MnAu2 (No. 71) | DFT (r2SCAN) | atomic volume 17 Å³/atom
AlB2-type MgB2 (P6/mmm), -3% uniaxial strain along [11-20] | PET-OMAD-S (machine-learned potential) | atomic volume 9 Å³/atom; vs measured: unstrained MgB2 (P6/mmm): volume 9.68 Å³/atom (diffraction)
HfRu4VN6 (P3m1) | N12 | atomic volume 10 Å³/atom
IBr3 (No. 2) | HSE06+D3 | atomic volume 39 Å³/atom
Ga3Al3P4As2 (No. 25) | DFT (PBEsol) | atomic volume 21 Å³/atom
Mg6Al2N (No. 225) | r2SCAN+SOC | atomic volume 18 Å³/atom
Ta2MoB4 (No. 71) | r2SCAN+SOC | atomic volume 10 Å³/atom
SrCu2O2 (No. 141), -1% uniaxial strain parallel to [001] | PBEsol+D3 | atomic volume 14 Å³/atom
LiCuC2 (P4/mmm) | rev-vdW-DF2 | atomic volume 14 Å³/atom
SrPtAl3 (No. 107) | BLYP | atomic volume 22 Å³/atom
pyrochlore-type scandium disilicate, under 8 GPa | vdW-DF | atomic volume 9 Å³/atom; vs measured: Sc2Si2O7 (C2/m) at ambient pressure: volume 11.47 Å³/atom (diffraction)
Pd3Sn (No. 166) | HISS | atomic volume 16 Å³/atom; vs measured: Pd3Sn (Pm-3m): volume 15.61 Å³/atom (diffraction)
Sr3Ga2O6 (I4/mmm) | SCAN+rVV10 | atomic volume 14 Å³/atom
ScAlN2 (No. 115), under 3 GPa | DFT (PBEsol) | atomic volume 12 Å³/atom
Lu2Sn (No. 194) | SG4 | atomic volume 25 Å³/atom
Pd6AgAu3Sn2 (No. 8) | DFT-LDA | atomic volume 16 Å³/atom
Fe6SnGe (No. 123) | DFT (PBEsol) | atomic volume 12 Å³/atom
Y2Pt2In (No. 71) | r2SCAN+D3(BJ) | atomic volume 22 Å³/atom
ThSi2-type yttrium disilicide (No. 141), biaxial ε_∥ = +1.5%, (001) plane | HISS | atomic volume 19 Å³/atom; vs measured: unstrained YSi2 (P6/mmm): volume 17.53 Å³/atom (diffraction)
CoBiTe (Pmn21) | hybrid DFT (HSE06) | atomic volume 22 Å³/atom
LiZnNO4 (No. 82) | AM05 | atomic volume 11 Å³/atom
Sc2Al2AsS3 (No. 44) | DFT-LDA | atomic volume 17 Å³/atom
NaClF6 (No. 148) | DFT (r2SCAN) | atomic volume 13 Å³/atom
Pb4CdS3Se2 (No. 107) | SevenNet-0 (machine-learned potential) | atomic volume 27 Å³/atom